| Formula | Space group | Case | Method | Remark | Ionisation energy [eV] | measured |
|---|---|---|---|---|---|---|
| ordered CsCl0.5I0.5 (10-10) surface | R-3m | 10.1 Å film | PBE0@PBE | - | 5.93 | - |
| AlN (10-10) surface | - | 8.1 Å film | HSE06@PBE | - | 6.53 | AlN (P63mc): ionisation energy 9.5 eV (air-exposed epitaxial film, unchanged after sputter and anneal, synchrotron ARUPS) |
| In2NAs (100) surface | Pmn2_1 | 7.8 Å film | GGA-PBEsol | - | 5.07 | - |
| chalcopyrite MgSnAs2 (110) surface | I-42d | 8.6 Å film | LDA | - | 5.28 | - |
| BP | P63/mmc | sheet, 1 layer | r²SCAN | - | 5.28 | - |
| ZnSiN2 (11-20) surface | R3m | 7.7 Å film | GGA-PBE | - | 5.53 | - |
| monoclinic Ga2O3 (100) surface | - | 17.9 Å film | HSE06@PBE | - | 8.39 | - |
| SnS2 (001) surface | Fd-3m | 10.4 Å film | GGA-PBEsol | - | 5.99 | SnS2 (2H polytype, hexagonal layered, P-3m1): ionisation energy 6.44 eV (single crystal, (001) face, 300 K, XPS valence band and secondary electron cut-off) |
| beta-Sn3N4 (0001) surface | P6_3/m | 6.9 Å film | GGA-PBEsol | - | 5.29 | Sn3N4 (Fd-3m): ionisation energy 5.9 eV (film) |
| tolbachite (CuCl2) | C2/m | 2D form, 3 layers | PBE+D3(BJ) | - | 6.60 | - |
| ordered Mg0.4Hg0.2Zn0.4Te (11-20) surface | R3m | 4.5 Å film | GGA-PBE | - | 5.56 | - |
| ordered PbZr0.5Ti0.5O3 (010) surface | Amm2 | 16.1 Å film | LDA | - | 5.47 | - |
| BAl2As2Sb (100) surface | Imm2 | 5.8 Å film | PBE+D3(BJ) | - | 5.10 | - |
| 2H-Ge (0001) surface | - | 10.0 Å film, hydrogen-capped | RPBE | - | 3.88 | - |
| NaCuO2 (010) surface | C2/m | 4.2 Å film | r²SCAN | - | 4.86 | - |
| GaTeCl | - | substitutional silicon on the gallium site in a sheet, 1 in 12 | r²SCAN | doubtful | 5.35 | - |
| rhombohedral BiI3 | R-3 | sheet, 2 layers | PBEsol+D3(BJ) | - | 6.41 | BiI3 (R-3): ionisation energy 6.3 eV (film, ultraviolet photoelectron spectroscopy) |
| alpha-Al2O3 | R-3c | (0001) surface, 8.7 Å film | r²SCAN | - | 6.88 | - |
| Sn2Pt2S3Se5 | Pm | sheet, 1 layer | rev-vdW-DF2 | doubtful | 5.97 | - |
| Ga3AsSb2 (100) surface | Imm2 | 8.6 Å film | LDA | - | 4.77 | - |
| HfWO4 (100) surface | P-1 | 10.0 Å film | GGA-PBE | - | 3.51 | - |
| HfSiO4 (010) surface | Cmmm | 9.8 Å film | GGA-PBEsol | - | 6.84 | - |
| alpha-KHF2 | I4/mcm | (100) surface, 10.9 Å film | r²SCAN | - | 8.68 | - |
| ordered Mg0.25Cd0.25Zn0.5Te (010) surface | Cm | 9.0 Å film | GGA-PBE | - | 5.40 | - |